formula, symmetry, system, functional, result, measured
monoclinic Al5InGa2Sb2As6, Pm, -2% [010] uniaxial strain, GGA-PBE, electron effective mass 0.07 electron masses, -
ε-indium(II) selenide, P-6m2, -, GW (G₀W₀@PBEsol), calculated smallest direct gap 0.769 eV, "band gap = 1.31 eV (4 K, near-band-edge photoluminescence peak)"